* Ru2MnGe (Fm-3m): r2SCAN+D3 heat of formation -0.38 eV per atom
* hexagonal close-packed thulium: BEEF-vdW v_L 3.10 km s⁻¹, shear sound velocity 1.83 km s⁻¹, θ_D 194 K; vs lab value: longitudinal speed of sound = 3.009 km/s (293 K), transverse speed of sound = 1.809 km/s (293 K), Debye temperature = 200 K (low-temperature limit)
* L12 Cu3Au (Pm-3m): OFR2 isotropic modulus of rigidity 52.8 GPa, polycrystalline elastic modulus E 143 GPa, aggregate Poisson's ratio 0.355, C11 205 GPa, C12 144 GPa, C13 144 GPa; vs lab value: C11 = 190.7 GPa (fcc, single crystal, ordered), C12 = 138.3 GPa (fcc, single crystal, ordered); Cu3Au (fcc, Fm-3m): Young's modulus = 114.74 GPa (polycrystal)
* ErPdBi (F-43m): BLYP isotropic modulus of rigidity 30.8 GPa, polycrystalline elastic modulus E 80.6 GPa, aggregate Poisson's ratio 0.310, C11 106 GPa, C12 52.7 GPa, C13 52.7 GPa; vs lab value: Young's modulus = 110 GPa (half-Heusler, polycrystal, PEM)
* LuNiC2 (Amm2): HSE06+D3 heat of formation -0.41 eV per atom
* Tl2Cu2SnS4 (Ibam): revPBE+D3 (remark: D3 may have made this false) lattice constant a 5.325 Å, length of lattice vector b 11.578 Å, unit-cell parameter c 13.859 Å; vs lab value: a = 5.379, b = 11.268, c = 13.413 Å (175 K, diffraction, on the paper's own axes)
* AlVTe2O8 (P2_1/c), using the r2SCAN-rVV10 relaxed structure: B3LYP calculated minimum direct energy gap 4.29 eV; vs lab value: band gap = 2.9 eV (UV-vis diffuse reflectance)
* pyrite-type manganese diselenide: RPBE heat of formation -0.28 eV per atom; vs lab value: formation enthalpy = -40 kcal/mol
* sillenite Bi12TiO20: vdW-DF2 volume per atom 17.9 Å3/atom; vs lab value: volume = 16.09 Å³/atom (293 K, diffraction)
* ScAg2 (I4/mmm): SCAN lattice constant a 3.513 Å, unit-cell parameter c 8.868 Å; vs lab value: a = 3.519, c = 8.992 Å (MoSi2 type)
* potassium hydroxide (KOH) (P2_1/c): rVV10 lattice constant a 5.645 Å, length of lattice vector b 3.946 Å, unit-cell parameter c 7.879 Å, beta 110.91 degrees; vs lab value: a = 5.947 Å (77 K, neutron powder diffraction, on the paper's own axes)
* cassiterite (tin dioxide): HSEsol calculated energy gap 3.07 eV; vs lab value: band gap = 3.6 eV (n-type)
* beta-potassium borohydride: revPBE+D3 lattice constant a 4.670 Å, unit-cell parameter c 6.564 Å; vs lab value: a = 4.684, c = 6.571 Å (diffraction)
* MoPt2-type VPt2 (Immm): MS2 spin moment of vanadium 0.93 Bohr magnetons
* LaPt (Cmcm): revPBE volume per atom 26.1 Å3/atom
* D03 Fe3Ga (Fm-3m): RPBE volume per atom 12.4 Å3/atom; vs lab value: Fe3Ga (Pm-3m): volume = 12.67 Å³/atom (diffraction)